DFT results

r²SCAN run on NbW2C2N in Amm2 finished: ΔHf = -0.51 eV atom⁻¹
r²SCAN run on V2IrC in #160, uniaxially strained by +0.5% along [11-20] finished: cell volume per atom = 11.4 Å^3/atom
AM05 run on Rb2PdS2 in #71 finished: cell volume per atom = 26.2 Å^3/atom
PET-OMAD-S (machine-learned potential) run on CsAlTe2 in #15 finished: B0 = 11 GPa
rev-vdW-DF2 run on Bi2S2Se in #166 finished: harmonic average of the effective mass of holes over crystal directions = 0.255 m0, GH = 23.14 GPa, Hill Young's modulus EH = 57.61 GPa, c11 = 87.25 GPa, c12 = 26.54 GPa
HSE run on MnCd3O4 in #47 finished: cell volume per atom = 12.5 Å^3/atom
r²SCAN+D3(BJ) run on GaAsO4 in #141 finished: cell volume per atom = 10.3 Å^3/atom; vs lab value: GaAsO4 (P3121): volume = 13.63 Å³/atom (293 K, diffraction)
HSE06+D3(BJ) run on TaS2 in #166, uniaxially strained by -1.6% along [1-100] finished: cell volume per atom = 18.2 Å^3/atom; vs lab value: unstrained TaS2 (Fmm2): volume = 35.06 Å³/atom (diffraction)